Simulation summary

CHGNet 0.3.0 (machine-learned potential) gives Ru1 Sb1 in Pnma, orthorhombic (under biaxial strain of +0.8% in the (010) plane) (remark: doubtful: it relaxed to a cell whose proportions differ from the given one's by over 8%) a volume of 18.8 Å³ per atom. In the lab, unstrained Ru1 Sb1 (Pnma) shows a volume of 18.15 Å³/atom (diffraction). DFT-r2SCAN predicts that Bi2 O2 S3 Sr2 in C2/m, monoclinic has a volume of 22.9 Å³ per atom. PET-OMat-S (machine-learned potential) predicts that Fe5 Ga1 V4 in P4/mmm, tetragonal has a volume of 11.9 Å³ per atom. DFT-PBEsol predicts that Hf1 Mn4 Zn1 in F-43m, cubic has a volume of 12.5 Å³ per atom.